Calculated properties

When AuSbO4 [P2_1/c, no. 14] is calculated with DFT-r2SCAN, the V/N is 11.5 Å^3/atom.

We ran r2SCAN+rVV10 on Au2SbSe3 [C2/m] (no spin) and found that its V/N is 26.1 Å^3/atom.

We ran DFT-r2SCAN on TiHf2O6 [C2/c, no. 15] and found that its V/N is 10.9 Å^3/atom.

We ran DFT-r2SCAN on Cu2Ge2O5 [P2/m, no. 10] and found that its V/N is 10.7 Å^3/atom.

When Ga2TeF4 [Cmcm] is calculated with r2SCAN+rVV10, the V/N is 18.7 Å^3/atom.

We ran DFT-r2SCAN on Zr2SiN4 [P212121] and found that its V/N is 12.2 Å^3/atom.

When Pd2NbYSe5 [Pmm2, no. 25] is calculated with r2SCAN+rVV10, the V/N is 22.3 Å^3/atom.

We ran r2SCAN+U on MnSr3O5 [P4/mmm, no. 123] and found that its V/N is 13.9 Å^3/atom.

When MoMnLiO4F [P-1, no. 2] is calculated with DFT-r2SCAN, the V/N is 13.3 Å^3/atom.

We ran r2SCAN+rVV10 on AlAu6P3 [P-1, no. 2] and found that its V/N is 18.2 Å^3/atom.

When RuFeCo2S5 [I-4, no. 82] is calculated with r2SCAN+rVV10, the V/N is 15.6 Å^3/atom.

We ran r2SCAN+U on NiSr3O5 [C2/c, no. 15] and found that its V/N is 13.8 Å^3/atom.

We ran DFT-r2SCAN on SrCuIn5 [P21/m] and found that its V/N is 24.7 Å^3/atom.

We ran r2SCAN+rVV10 on AlSiNSeF2 [Cc, no. 9] and found that its V/N is 14.9 Å^3/atom.

When triplite LiFeSO4F is calculated with r2SCANh, the V/N is 10.9 Å^3/atom.

When La3O4F [R-3m] is calculated with DFT-r2SCAN, the V/N is 16.6 Å^3/atom.

When Ti2Ca3O6 [C2/m, no. 12] is calculated with r2SCAN+U, the V/N is 12.8 Å^3/atom.

We ran r2SCAN+D4 on Ga4AgGeSb3 [P-43m, no. 215] and found that its V/N is 25.3 Å^3/atom.

When ZnLa2SrO5 [C2/m, no. 12] is calculated with DFT-r2SCAN, the V/N is 15.5 Å^3/atom.

We ran DFT-r2SCAN on NiAcO2 [P4/mmm, no. 123] and found that its V/N is 14.2 Å^3/atom.

When Zr8Cu15 [P21] (no spin) is calculated with DFT-r2SCAN, the V/N is 15.5 Å^3/atom.

When Ag3VO4 [Cmcm] is calculated with DFT-HSE06, the V/N is 16.0 Å^3/atom. Experiment gives Ag3VO4 (C2/c) a volume of 14.55 Å³/atom (153 K, diffraction).

We ran r2SCAN+rVV10 on LaBiPdS5 [Pca21] and found that its V/N is 21.9 Å^3/atom.

When CdNaP [P6_3/mmc, no. 194] is calculated with DFT-r2SCAN, the V/N is 22.6 Å^3/atom.